Simulation summary

- In₂O₃ (C2/m), -1% equibiaxial strain in (100): r2SCAN meta-GGA volume per atom 13.1 Å³ per atom [experiment: unstrained In2O3 (R-3c): volume 12.61 Å³/atom (diffraction)]
- Hf₄CN₃ (C2/m), relaxed from C2/m polymorph 1: r2SCAN meta-GGA volume per atom 11.7 Å³ per atom
- B20 CoGe, P = 10 GPa: DFT-LDA volume per atom 11.1 Å³ per atom
- Cd₂PbSnS₄ (Cmmm): DFT (PBEsol) volume per atom 22.1 Å³ per atom
- ordered PbS₀.₇₅Se₀.₂₅ (R3̄m): PET-MAD-S 1.6 (machine-learned potential) volume per atom 27.4 Å³ per atom
- K2ReCl3Br3 (R3m): DFT (PBE) volume per atom 30.9 Å³ per atom
- ordered Hf₀.₂₅Zr₀.₇₅O₂ (R3̄m): MACE-MPA-0 (machine-learned potential) volume per atom 11.3 Å³ per atom
- ordered Sc₀.₅Al₀.₅N (C2/m): DFT-LDA volume per atom 9.6 Å³ per atom
- GePb4C (P3m1): DFT (PBEsol) volume per atom 26.3 Å³ per atom
- InGaTe2 (I4/mcm), +0.8% uniaxial strain along [001]: PET-OMAD-S (machine-learned potential) volume per atom 28.5 Å³ per atom
- ZrMoPt₄Si₆ (Pm), uniaxial strain ε = +1.5% along [001]: DFT (PBEsol) volume per atom 15.3 Å³ per atom
- Cs5LiSe3 (P-62m), at 2 GPa: DFT (PBE) volume per atom 39.5 Å³ per atom
- CdHgZnS₃ (P3m1): DFT (PBE) volume per atom 24.5 Å³ per atom
- ordered Mg₀.₂Cd₀.₈O (R3m): DFT (PBE) volume per atom 15.9 Å³ per atom
- Ga₃Al₂As₄Sb (R3m), +0.8% equibiaxial strain in (0001): DFT-LDA volume per atom 23.7 Å³ per atom
- PbTiO₃ (Amm2): SevenNet-0 (machine-learned potential) volume per atom 13.0 Å³ per atom [experiment: PbTiO3 (P4mm): volume 12.68 Å³/atom (298 K, diffraction)]
- Ge (Ia-3): DFT (PBE) volume per atom 22.0 Å³ per atom [experiment: Ge (Fd-3m): volume 22.64 Å³/atom (298 K, diffraction)]
- Mg₁₄AlSb (P6̄m2): r2SCAN meta-GGA volume per atom 22.0 Å³ per atom
- BaAl4 (I4/mmm), +1.5% biaxial strain in the (001) plane: r2SCAN meta-GGA volume per atom 24.1 Å³ per atom
- Sc2AlN3 (C2/m), C2/m order with 44% unlike pairs: PET-OMAD-S+D3(BJ) (machine-learned potential) volume per atom 10.0 Å³ per atom
- O'3-NaMnO₂: r2SCAN meta-GGA (remark: not the ground state) volume per atom 10.8 Å³ per atom [experiment: volume 10.70 Å³/atom (diffraction)]
- Si₃Ge₂C₃ (Cmm2), +0.75% equibiaxial strain in (001): PET-MAD-S 1.6 (machine-learned potential) volume per atom 13.5 Å³ per atom
- rock salt VN: DFT (PBE) volume per atom 8.7 Å³ per atom [experiment: volume 8.79 Å³/atom (diffraction)]
- ordered Sn₀.₅Ge₁.₅Pb (I4̄m2): MACE-MPA-0 (machine-learned potential) volume per atom 30.9 Å³ per atom